Calculated properties

Q: What does r²SCAN give for Nb substituting for Ti (3-fold site) in TiO in P-62m (1 in 18)?
A: The unit-cell parameter a is 4.994 Å, the lattice parameter c is 2.869 Å, the avg. dopant–NN distance (3 neighbors) is 2.021 Å and the relative change in volume per atom is 0.708 %.

Q: What does r²SCAN give for a Hg_Zn center in ZnNi2V in P4/mmm (1-in-8 replacement)?
A: The unit-cell parameter a is 2.578 Å, the lattice parameter c is 7.119 Å, the avg. dopant–NN distance (12 neighbors) is 2.618 Å and the relative change in volume per atom is 2.162 %.

Task: estimate the r²SCAN result for CuBaAs in P-6m2.
Answer: unit-cell parameter a 4.312 Å, lattice parameter c 4.660 Å, crystallographic density D_x 6.102 g cm⁻³, mean nearest-neighbour distance 2.796 Å and mean nearest-neighbour (NN) distance of barium for a coordination number of 12 3.410 Å

Q: What does r²SCAN give for GaZn3Ba in I4mm?
A: The unit-cell parameter a is 4.516 Å and the lattice parameter c is 10.74 Å.

Q: What does r²SCAN give for a Ga_Zn center in Zn2Pt2La in I4/mmm (25% Ga doping)?
A: The unit-cell parameter a is 4.085 Å, the avg. dopant–NN distance (8 neighbors) is 2.717 Å and the relative change in volume per atom is 0.557 %.

Q: What does r²SCAN give for L12 CuPd3?
A: The unit-cell parameter a is 3.837 Å, the crystallographic density D_x is 11.25 g cm⁻³, the mean nearest-neighbour distance is 2.713 Å and the closest atom–atom distance is 2.713 Å.

Task: estimate the GGA-PBEsol result for AlMn2Ti in P4/mmm.
Answer: unit-cell parameter a 4.076 Å and lattice parameter c 3.060 Å

Task: estimate the r²SCAN result for a Li_Pd center in Cu2Pd6B in Fm-3m (1-in-24 replacement).
Answer: unit-cell parameter a 7.904 Å, ⟨d_NN⟩ at the dopant site 2.192 Å and relative change in volume per atom -0.478 %

Q: What does r²SCAN give for O substituting for N (site 2 of 5) in Sr3Ga3N5 in P-1 (1 in 20)?
A: The unit-cell parameter a is 5.957 Å, the b lattice parameter is 7.230 Å, the lattice parameter c is 8.691 Å, the avg. dopant–NN distance (2 neighbors) is 1.974 Å and the relative change in volume per atom is 1.056 %.

Q: What does r²SCAN give for a Cu_Ag center in Ga2AgAu5 in I4/mcm (1-in-4 replacement)?
A: The unit-cell parameter a is 7.051 Å, the lattice parameter c is 10.98 Å, the avg. dopant–NN distance (10 neighbors) is 2.772 Å and the relative change in volume per atom is -1.100 %.

Task: estimate the r2SCAN+D3(BJ) result for VSnS2Se2 in P-3m1.
Answer: unit-cell parameter a 3.552 Å and lattice parameter c 12.00 Å

Task: estimate the GGA-PBEsol result for Cu3SrO4 in Cmmm.
Answer: unit-cell parameter a 5.434 Å, b lattice parameter 10.88 Å and lattice parameter c 3.559 Å

As measured, HoAsO4 (I41/amd) has a = 7.05, c = 6.29 Å (diffraction).
Q: What does GGA-PBEsol give for HoAsO4 in I41/amd?
A: The unit-cell parameter a is 7.065 Å, the lattice parameter c is 6.266 Å, the crystallographic density D_x is 6.452 g cm⁻³, the mean nearest-neighbour distance is 1.798 Å and the closest atom–atom distance is 1.698 Å.

Q: What does HSE06 give for PbThI5Br in Cc?
A: The unit-cell parameter a is 7.714 Å, the b lattice parameter is 13.44 Å and the lattice parameter c is 14.14 Å.

Q: What does HSE06 give for Bi2Ba4S in C2/m?
A: The unit-cell parameter a is 14.19 Å, the b lattice parameter is 4.840 Å, the lattice parameter c is 9.408 Å, the crystallographic density D_x is 5.732 g cm⁻³, the mean nearest-neighbour distance is 3.301 Å and the lattice parameter β (conventional cell) is 116.3 degrees.

Task: estimate the r²SCAN result for a Zn_Ge center in PtCaGeSi2 in I4mm (1-in-9 replacement).
Answer: unit-cell parameter a 4.268 Å, lattice parameter c 10.05 Å, avg. dopant–NN distance (5 neighbors) 2.548 Å and relative change in volume per atom -0.160 %